Computed values

* B$_4$PAsSb$_2$ (I-42m, tetragonal): PET-OMat-S+D3(BJ) (machine-learned potential) volume 15.0 Å³/atom
* Ca$_3$NSb (Pm-3m, cubic), -0.8% uniaxial strain along [001]: RPBE volume 23.8 Å³/atom [experiment: unstrained Ca3NSb (Pm-3m): volume 22.87 Å³/atom (diffraction)]
* hexagonal-diamond germanium (P6$_3$/mmc, hexagonal): revTPSS volume 23.2 Å³/atom [experiment: Ge (Fd-3m): volume 22.63 Å³/atom (diffraction)]
* zincblende indium(III) antimonide: PBE volume 36.1 Å³/atom [experiment: volume 34.12 Å³/atom (diffraction)]
* TaTiC$_2$ (P-6m2, hexagonal): PET-OMat-S (machine-learned potential) volume 12.7 Å³/atom
* hcp yttrium, -0.75% biaxial strain in the (11-20) plane: PBE volume 32.7 Å³/atom [experiment: unstrained Y (P63/mmc): volume 33.79 Å³/atom (diffraction)]
* antifluorite Li2S (Fm-3m): PBE+D3(BJ) volume 14.7 Å³/atom [experiment: volume 15.62 Å³/atom (diffraction)]
* SnSi$_3$ (P-4m2, tetragonal): r2SCAN volume 23.4 Å³/atom